DFT results

Pd4Sn3 (I4/mmm) / r2SCAN / V/N 17.9 Å³ per atom
AlAsO3 (R-3) / HSE06+D3 / computed minimum vertical gap between the valence and conduction bands 5.69 eV / computed band gap with SOC 5.09 eV / calculated density 4.15 g/cc / formation energy with respect to competing phases 10 meV per atom
BiTaO4 (Pnna) / HSE06 / computed minimum vertical gap between the valence and conduction bands 4.47 eV / computed band gap with SOC 4.16 eV [measured: BiTaO4 (phase not stated): band gap 2.6 eV; BiTaO4 (P-1): band gap 3.06 eV (powder, UV-vis diffuse reflectance)]
BaPt3Cu2 (P6/mmm) / LDA / net magnetic moment μ 0.00 μB per atom
Ca3TeO6 (R-3), neutral O vacancy (V_O) / r2SCAN+rVV10 / change in net spin moment caused by a single vacancy 0.00 μB
α-Zr (P6_3/mmc), (11-23) surface / r2SCAN+rVV10 / WF 3.38 eV [measured: Zr (P63/mmc): work function 4.21 eV (polycrystal, thermionic)]
BiMg2VO6 (Cmcm), gap: HSE06, wavelength: 589, thickness: 500 / r2SCAN / computed Kane energy E_P of the lowest direct interband transition 0.35 eV
NiIr2F9 (P321) / r2SCAN (remark: the magnetic order is undecided) / largest atom-resolved magnetic moment 1.72 μB / spontaneous magnetization 0.23 T / magnitude of the spin polarization at the Fermi level 100 % / min(E_non-FM) − E_FM 2 meV per magnetic atom
ZrAsS (Immm) / r2SCAN+rVV10 / incompressibility 111 GPa
cubic perovskite BaMoO3 (Pm-3m) / r2SCAN / calculated density 7.01 g/cc / formation energy with respect to competing phases -24 meV per atom / E_coh 5.88 eV per atom / DOS at the Fermi level 0.31 per eV per atom [measured: density 7.08 g/cm³ (cubic perovskite, theoretical density)]
Sb3AsTe6 (Cm) / r2SCAN+rVV10 / formation energy from the elements -0.09 eV per atom
Cr47Ge16 (P-4m2), no spin / r2SCAN / formation energy from the elements 0.11 eV per atom